First-principles data

cubic barium zirconium oxide [#221]; HSE06@PBE; theoretical smallest valence-to-conduction band gap at the same k-point 5.248 eV; vs measured: smallest direct gap = 4.86 eV (cubic perovskite, UV-visible transmittance)